According to r2SCAN+rVV10, a neutral Fe vacancy (V_Fe) in FeSb2O6 [P42/mnm] (36-atom host supercell) has a density of states within about 0.4 eV of the Fermi level of 0.119 states/eV per atom, a spin polarisation near the Fermi level of -96.26 %, a net spin moment of the cell of 14.01 μB and a largest spin moment on one atom of 3.979 μB.
At the HSE06+D3(BJ) level, vanadium at the Cu position in CuSiO3 [Pmma] (12.5% V doping) (remark: not the ground state) shows a computed widest gap near the Fermi level of 2.560 eV, a computed gap between filled and empty levels of 0.059 eV, a net spin moment of the cell of 8 μB and a largest spin moment on one atom of 1.607 μB. As measured, undoped CuSiO3 (dehydrated dioptase, R-3) has a band gap of 3.52 eV (powder, 300 K, UV-VIS reflectance).
According to DFT-r2SCAN, a neutral N vacancy (V_N) (next to 1 B) in Ga2BN3 [Imm2] (30-atom host supercell) has a largest spin moment on one atom of 0.222 μB.
At the DFT-PBEsol level, Ca at the Li position (Ca_Li) (9-fold site) in LiP [P21/c] (1/32 substitution) shows a substitution energy of 0.19 eV.